We ran LDA on matlockite-type SrFCl (space group P4/nmm) (-1.5% uniaxial strain along [100]) and found that its average electron effective mass is 0.54 m0.

When ZrO2 (baddeleyite, P21/c) is measured, the size of the birefringence is 0.07 (single crystal, at 589 nm). When ZrO2 (phase not stated) is measured, the electronic permittivity is 4.8 (refractive index squared) and the refractive index is 2.19 (average index). We ran r²SCAN on anatase-type zirconium oxide and found that its frequency of the lowest Γ-point optical mode (negative values denote imaginary frequencies) is 137.3 cm^-1, its mean high-frequency relative permittivity is 4.122, its polarization-averaged long-wavelength refractive index is 2.030 and its birefringence n∥ − n⊥ relative to the optic axis is -0.037.

We ran r²SCAN on AlIn2PAs2 (space group Imm2) and found that its lattice parameter along the a axis is 4.150 Å, its b-axis length is 12.52 Å, its lattice parameter c is 5.888 Å, its ρ is 4.751 g/cm³, its avg. NN distance rNN is 2.480 Å and its shortest As–neighbor distance in the first coordination shell is 2.450 Å.

Measurements on unstrained Fe (Im-3m) find a volume of 11.84 Å³/atom (diffraction). When Fe (space group I4/mmm) (-1% biaxial strain in the (001) plane) is calculated with MEAM (force field), the cell volume per atom is 11.6 Å³ per atom.

We ran rev-vdW-DF2 on TiSSe (space group P-3m1) and found that its bulk elastic modulus is 40 GPa.

We ran r²SCAN on Hf2PbBaO6 (space group P4/mmm) and found that its cell volume per atom is 14.3 Å³ per atom.

We ran SevenNet-l3i5 (machine-learned potential) on Ag2PdSn (space group Pm) and found that its frequency of the lowest Γ-point optical mode (negative values denote imaginary frequencies) is 44.65 cm^-1.

When Ni3Pd3GeSi2 (space group Pm) is calculated with MACE-MPA-0 (machine-learned potential), the heat of formation is -0.54 eV per atom.

When GaIn4P3As2 (space group R3m) is calculated with PET-MAD-S 1.6 (machine-learned potential), the frequency of the lowest Γ-point optical mode (negative values denote imaginary frequencies) is 34.39 cm^-1.

When Fe9PtNi2 (space group P4/mmm) (at 15 GPa) is calculated with GGA-PBEsol, the cell volume per atom is 10.8 Å³ per atom.

We ran PET-MAD-S 1.6 (machine-learned potential) on Tl2CS (space group R-3m) and found that its G_VRH is 32.93 GPa, its aggregate Young's modulus Y (VRH) is 87.19 GPa, its elastic modulus C11 is 126.2 GPa, its elastic modulus C12 is 59.69 GPa, its elastic modulus C13 is 56.68 GPa and its elastic modulus C33 is 145.8 GPa.

When InBa2SbS5 (space group Cmc21) is calculated with GGA-PBEsol, the cell volume per atom is 26.2 Å³ per atom.

Experimentally, MgI2 (hexagonal, P-3m1) has a density of 4.43 g/cm³. We ran GGA-PBEsol on MgI2 (magnesium diiodide) (space group P63/mmc) and found that its ρ is 3.821 g/cm³, its avg. NN distance rNN is 2.828 Å, its lattice parameter along the a axis is 4.991 Å, its lattice parameter c is 11.20 Å and its average distance from the I site to its first coordination shell is 2.849 Å.

When ordered AgI0.75Cl0.25 (space group Pm-3m) is calculated with PBE+D3, the average electron effective mass is 0.30 m0.

We ran GGA-PBE on VLaNaO4 (space group I4mm) and found that its ρ is 5.197 g/cm³, its avg. NN distance rNN is 2.047 Å, its lattice parameter along the a axis is 3.798 Å and its lattice parameter c is 12.26 Å.

When Zn5Gd4Ge6 (space group Cmc21) is calculated with PBE+U, the magnetic moment per atom is 1.88 μB per atom.

We ran HSE on Y4O3S3 (space group P2/m) and found that its theoretical minimum direct band gap is 1.740 eV.

Experimentally, unstrained NbO2 (I41/a) has a volume of 11.68 Å³/atom (diffraction). When NbO2 (niobium(IV) oxide) (space group C2/m) (biaxially strained by +2.4% in the (100) plane) is calculated with r²SCAN, the cell volume per atom is 13.8 Å³ per atom.

When CoPt7Ni6 (space group C2/m) (+1.5% uniaxial strain along [001]) is calculated with EAM (force field), the cell volume per atom is 12.7 Å³ per atom.

When PtSnS4 (space group P3m1) is calculated with LDA (remark: doubtful: the k-points may have missed a band edge, or a crossing of bands), the theoretical minimum direct band gap is 1.337 eV.

When ordered InP0.4Sb0.6 (space group Imm2) (-1% uniaxial deformation along [010]) is calculated with r²SCAN, the lattice parameter along the a axis is 4.455 Å, the b-axis length is 22.01 Å, the lattice parameter c is 6.312 Å, the ρ is 5.373 g/cm³, the avg. NN distance rNN is 2.645 Å and the shortest P–neighbor distance in the first coordination shell is 2.554 Å.

In experiments on unstrained Ni0.75Pt0.25 (alloy), the saturation moment per atom is 0.44 μB. When Ni3Pt (space group Pmmm) (+1.6% uniaxial deformation along [010]) is calculated with LDA, the magnetic moment per atom is 0.54 μB per atom.

When AlIn2ScO6 (space group R3) (P = 15 GPa) is calculated with HSE, the theoretical minimum direct band gap is 5.179 eV.

When HfSnS4 (space group I-4) is calculated with MACE-MPA-0 (machine-learned potential), the bulk elastic modulus is 6 GPa.

As measured, AuSn (P63/mmc) has a Young's modulus of 87 GPa (nanoindentation). When delta-AuSn (space group P63/mmc) is calculated with GGA-PBEsol, the DOS within ~0.2 eV of EF is 0.326 states/eV per atom, the average Fermi velocity is 11.50 10⁵ m/s, the G_VRH is 23.68 GPa, the aggregate Young's modulus Y (VRH) is 65.36 GPa, the elastic modulus C11 is 111.5 GPa and the elastic modulus C12 is 83.84 GPa.

We ran GGA-PBE on ordered Ge0.75Si0.25O2 (space group Pmm2) and found that its cell volume per atom is 9.3 Å³ per atom.

We ran r²SCAN on ZrGe3O8 (space group Immm) and found that its theoretical electronic band gap is 2.30 eV.

Experimentally, ReB2 (P63/mmc) at ambient pressure has a melting point of 2673 K (thermal analysis). When hexagonal rhenium diboride (space group P63/mmc) (P = 6 GPa) is calculated with r²SCAN, the DOS within ~0.2 eV of EF is 0.195 states/eV per atom and the Tm is 2671 K.

When AuBa2SbS4 (space group Pmmm) (P = 1.5 GPa) is calculated with GGA-PBEsol (remark: doubtful), the b-axis length is 5.475 Å, the lattice parameter c is 9.403 Å and the longest center-to-vertex distance in the Ba coordination polyhedron is 3.248 Å.

When In2SeS (space group P-3m1) is calculated with LDA, the frequency of the lowest Γ-point optical mode (negative values denote imaginary frequencies) is 19.43 cm^-1.

We ran Tersoff (force field) on GeSi11 (space group Cm) ((001) biaxial strain, ε∥ = +3.6%, ε⊥ = 0) and found that its strain energy Es is 34.13 meV per atom and its average in-plane normal stress (+ tensile, − compressive) is 6.959 GPa.

When ordered Mg0.4Zn0.6O (space group I-4m2) (P = 12 GPa) is calculated with rigid-ion Morse (force field), the cell volume per atom is 11.0 Å³ per atom.